Calculated properties

r²SCAN+rVV10 run on Mg4O18S5 in P-1 finished: shear modulus = 43.2 GPa, Young's modulus of elasticity = 108 GPa
r²SCAN run on Pt5CuGa2 in I4/mmm finished: shear modulus = 87.6 GPa, Young's modulus of elasticity = 233 GPa
r²SCAN run on AsNa3S4 in P-421c finished: net magnetization = 0.00 μ_B/atom
HSE06 with spin-orbit coupling run on stannite Cu2HgSnSe4 in I-42m finished: offset of the lowest direct bandgap above the fundamental bandgap (HSE06 hybrid functional with spin–orbit interaction) = 0.00 eV, HSE06 energy gap without minus with spin-orbit interaction = 0.07 eV
r²SCAN+U run on RbNiCl3 in Pm-3m finished: net magnetization = 0.00 μ_B/atom
r²SCAN+rVV10 run on Cs2TiI6 in Fm-3m finished: density ρ = 4.79 g/cm³, energy above the convex hull of competing phases = -60 meV atom⁻¹, cohesive energy per atom = 3.02 eV atom⁻¹
r²SCAN run on Ti3NbAl2 in I4/mmm finished: incompressibility = 131 GPa
r²SCAN+rVV10 run on HKO6Os2 in C2 finished: net magnetization = 0.00 μ_B/atom
r²SCAN run on CoLiO2 in P-1 finished: ΔE_f = -1.64 eV atom⁻¹; vs measured: CoLiO2 (R-3m): formation enthalpy = -678.1 kJ/mol (powder, 298 K, high-temperature oxide melt drop solution calorimetry)
r²SCAN run on ZrI2Br in C2/m finished: mean atomic volume = 37.5 Å³/atom
r²SCAN+rVV10 run on ILaO in P4/nmm finished: net magnetization = 0.00 μ_B/atom
r²SCAN+rVV10 run on HfMn3Mo3 in P-6m2 finished: site magnetic moment (max.) = 2.85 μ_B, spontaneous magnetization = 0.00 T, modulus of the electron spin polarization P(E_F) = 0.0 %, E(lowest non-FM order) − E(FM) = -124 meV per magnetic atom
r²SCAN run on Th3P4-type Hf3N4 finished: shear modulus = 117 GPa, Young's modulus of elasticity = 297 GPa
r²SCAN run on Ir2KSb2 in I4/mmm, spin-restricted finished: mean atomic volume = 25.4 Å³/atom
HSE run on ClCsO4 in F-43m finished: theoretical bandgap energy = 7.23 eV
GGA-PBEsol run on HgO2Tl2 in P-3m1 finished: mean atomic volume = 22.4 Å³/atom